First-principles data

PBEsol run on TiSrF6 (R-3, no. 148) finished: volume = 19 Å³/atom
HSEsol+SOC run on Ir3Cu (Cmmm, no. 65) finished: volume = 13 Å³/atom
HSE06+D3(BJ) run on NbSSe (P3m1, no. 156) finished: volume = 19 Å³/atom
r²SCAN run on ScLiSe2 (R-3m, no. 166) finished: volume = 21 Å³/atom
PBE0 run on AlSc7N8 (P4/mmm, no. 123) finished: volume = 11 Å³/atom
PET-OMat-S (machine-learned potential) run on Li4NCl (R-3m) finished: volume = 13 Å³/atom
r²SCAN run on Ga2Ba3O6 (I4/mmm, no. 139) finished: volume = 15 Å³/atom
AM05 run on MgMoN2 (P63/mmc) finished: volume = 10 Å³/atom; vs expt.: volume = 9.68 Å³/atom (298 K, diffraction)
SevenNet-0 (machine-learned potential) run on Ag2Ta (Cmcm, no. 63) finished: volume = 18 Å³/atom
r2SCAN+rVV10 run on MoHfTe4 (P2, no. 3) finished: volume = 28 Å³/atom
PET-OMAD-S+D3(BJ) (machine-learned potential) run on HfAg2Br6 (P-31m, no. 162) finished: volume = 26 Å³/atom
HSE06 run on LaO2 (C2/m, no. 12) finished: volume = 15 Å³/atom
PBEsol run on AgZrNb (I4mm, no. 107) finished: volume = 18 Å³/atom
HSE06 run on Hf3PbC (Cmcm) finished: volume = 19 Å³/atom
PBEsol run on NiRh2CoLa2 (C2/m, no. 12), -0.8% uniaxial deformation along [010] finished: volume = 17 Å³/atom
r2SCAN+D3(BJ) run on Mo2SSeTe2 (P3m1) finished: volume = 22 Å³/atom